Computed values

- ordered CaSe₀.₅Te₀.₅(11-20) [R-3m], 8.7 Å film: PBEsol+D3(BJ) E_vac − E_VBM 4.53 eV
- VReSeS₃, ultrathin sheet: LDA formation energy from the elements -0.90 eV per atom
- RbKH2 [R-3m]: GGA-PBE cell parameter a 4.136 Å, c 20.31 Å
- Zn₆S₅Se [P1]: PBE0@PBE calculated widest band gap in the vicinity of the Fermi level 3.625 eV, calculated HOMO-LUMO gap 3.625 eV
- ZrNbC₂ [R-3m], zirconium-site scandium, 25% Sc: r²SCAN density of states N(E) averaged over approximately EF ± 0.4 eV 0.280 states/eV per atom
- FeSbO₄(110) [I4₁md], 7.1 Å film: GGA-PBE E_vac − E_VBM 6.15 eV
- ZrSnSe₄ [P2/m]: WC density of states N(E) averaged over approximately EF ± 0.2 eV 0.249 states/eV per atom
- TaGa₂Ag [Fmmm]: LDA density of states N(E) averaged over approximately EF ± 0.4 eV 0.848 states/eV per atom
- SnSi₄C₃Ge₂(11-20) [R3m], 5.3 Å film: r²SCAN density of states N(E) averaged over approximately EF ± 0.2 eV 0.198 states/eV per atom
- AlSnN₂Br(100) [I-4m2], 3.7 Å film: PET-OMAD-S (machine-learned potential) E_surf 0.36 J/m2
- TaMoS₂Se₂ [P3m1], selenium-site tellurium (next to 3 Mo), 1 in 8: PBE+D3(BJ) energy of substitution 0.61 eV
- ordered MoS₁.₅Se₀.₅ [P-3m1], neutral vacant sulfur site (site 1 of 3), 36-atom cell: r2SCAN+D3(BJ) average nearest-neighbor outward relaxation at the defect site -0.003 Å, maximum host-atom displacement Δr_max 0.091 Å
- KMgBi, (100) film, about 7 Å thick (on the ordered crystal's own axes), with In for the outermost K: HSE06 calculated energy band gap 0.50 eV
- LaAu₂Si₂ [I4/mmm]: GGA-PBE cell parameter a 4.390 Å, c 10.29 Å; vs lab value: a = 4.337, c = 10.18 Å (ThCr2Si2 type, X-ray powder diffraction)
- KLuF₄ [R-3m]: GGA-PBEsol effective mass of electrons 0.53 m_e
- thortveitite-type Mg₂As₂O₇(110), 10.4 Å film: GGA-PBE conduction band minimum below the vacuum level 4.32 eV
- cubic perovskite CsCaF₃ [Pm-3m]: PW91 atomic volume 19.0 Å^3/atom
- PbCdS₂ [R-3m], lead-site indium, 1 in 7: PET-MAD-S 1.6 (machine-learned potential) energy of substitution 0.17 eV
- Ga₂AlAs₃(11-20) [P3m1], 8.1 Å film: GGA-PBE E_vac − E_VBM 5.11 eV
- beta-GaS [P6₃/mmc], under +0.8% of biaxial strain in the (0001) plane: PBE0@PBE calculated widest band gap in the vicinity of the Fermi level 2.878 eV, calculated HOMO-LUMO gap 2.878 eV; vs lab value: unstrained GaS (P63/mmc): band gap = 2.5 eV
- In₃Ga₂AlAsN₅ [P3m1]: GGA-PBEsol formation energy from the elements -0.18 eV per atom
- ordered ZnSe₀.₅Te₀.₅(11-20) [R3m], 6.2 Å film: PBE+D3 (remark: doubtful: it includes the strain energy of another functional's geometry) E_surf 0.54 J/m2
- ZrNi₄Zn [F-43m], zirconium-site hafnium, 1 in 4: LAK (remark: doubtful: it includes the strain energy of another functional's geometry) energy of substitution -0.01 eV
- ZrO₂(100) [Pca2₁], 10.5 Å film: TPSS conduction band minimum below the vacuum level 3.44 eV; vs lab value: ZrO2 (phase not stated): electron affinity = 2.5 eV
- W2S3Te [P3m1], P substituting for S (site 3 of 3), 1 in 12: PET-OMAD-S (machine-learned potential) (remark: doubtful: it includes the strain energy of another functional's geometry) energy of substitution 1.24 eV
- bronze-phase TiO₂(100), 11.7 Å film: GGA-PBEsol E_vac − E_VBM 7.55 eV; vs lab value: TiO2 (phase not stated): ionisation energy = 7.3 eV
- BiSbSeTe₂ [R3m], ultrathin sheet, 2 layers: PBEsol+D3(BJ) direction-averaged hole mass mh (harmonic mean) 0.257 m_e
- W₂CTa [R-3m]: r2SCAN+SOC density of states N(E) averaged over approximately EF ± 0.4 eV 0.517 states/eV per atom
- Rb₂CaSnCl₅Br [Amm2]: GGA-PBEsol atomic volume 32.9 Å^3/atom
- rock-salt GeS: RPBE atomic volume 20.6 Å^3/atom; vs lab value: GeS (Pnma): volume = 20.48 Å³/atom (diffraction)
- Ti₂RuNiSi₂ [R-3m], neutral ruthenium on the silicon site, 24-atom cell, from the pure elements: MACE-MPA-0 (machine-learned potential) E_form 0.46 eV
- In2Ga2PAs2Sb [Pm]: HSE06 (remark: doubtful: it includes the strain energy of another functional's geometry) Ga₄PAs₂Sb–In₄PAs₂Sb mixing energy (Pm endmembers as reference) 20.19 meV atom⁻¹